{"formula": "trigonal Zn2SeS", "sg": "P3m1, No. 156", "case": "+2% strain along [11-20], no Poisson relaxation", "xc": "DFT-HSE06", "calculated direct band gap [eV]": 2.612}
{"formula": "trigonal CdZnSSe", "sg": "P3m1, No. 156", "case": "+3% (11-20) biaxial strain", "xc": "GLLB-SC", "direction-averaged hole mass mh (harmonic mean) [mₑ]": 0.392}
{"formula": "orthorhombic WMo3Te8", "sg": "Imm2, No. 44", "case": "+3% equibiaxial strain in (010), other strain components zero", "xc": "rev-vdW-DF2", "mean nearest-neighbor separation [Å]": 2.755, "shortest Mo–neighbor distance in the first coordination shell [Å]": 2.754, "maximum first-shell Mo–neighbour separation r_max [Å]": 2.758}
{"formula": "cubic barium hydride", "sg": "Fm-3m, No. 225", "xc": "DFT-r2SCAN", "density ρ [g/cc]": 3.655, "mean nearest-neighbor separation [Å]": 2.740, "unit-cell parameter a [Å]": 6.327, "minimum Ba–neighbor distance d_min [Å]": 2.740, "expt.": "BaH2 (distorted PbCl2 type, Pnma): density 4.15 g/cm³"}
{"formula": "monoclinic Mg3HgS2Se2", "sg": "Cm, No. 8", "xc": "DFT-r2SCAN", "me* [mₑ]": 0.19}
{"formula": "CsLiH4SO5", "sg": "Cm", "case": "-3% biaxial strain in the (001) plane", "xc": "PET-OMat-S+D3(BJ) (machine-learned potential)", "volume per atom [Å^3/atom]": 12, "expt.": "unstrained CsLiH4SO5 (Cm): volume 12.84 Å³/atom (diffraction)"}
{"formula": "CsCl-type RhIn", "sg": "Pm-3m, No. 221", "xc": "SevenNet-l3i5 (machine-learned potential)", "formation energy from the elements [eV/atom]": -0.4}
{"formula": "tetragonal niobium arsenide", "sg": "I4_1md, No. 109", "xc": "PET-MAD-S 1.6 (machine-learned potential)", "bulk modulus K [GPa]": 155, "expt.": "bulk modulus 179.6 GPa (tetragonal, powder, 300 K, high-pressure XRD)"}
{"formula": "cubic Bi2TiCoO6", "sg": "Fm-3m, No. 225", "xc": "DFT (LDA)", "total magnetic moment per atom [Bohr magnetons per atom]": 0.0}
{"formula": "rutile titania", "xc": "LAK", "remark": "doubtful: it includes the strain energy of another functional's geometry", "formation energy from the elements [eV/atom]": -3.4, "expt.": "formation enthalpy -3.15 eV/atom (rutile, 298 K)"}
{"formula": "tetragonal VCoNiSi", "sg": "I-4m2, No. 119", "case": "external pressure of 16 GPa", "xc": "DFT-PBE", "remark": "doubtful", "electronic density of states near the Fermi level (within about 0.2 eV) [states/eV per atom]": 0.647}
{"formula": "tetragonal Ga2AlSb3", "sg": "I-4m2, No. 119", "xc": "MACE-MPA-0 (machine-learned potential)", "volume per atom [Å^3/atom]": 30}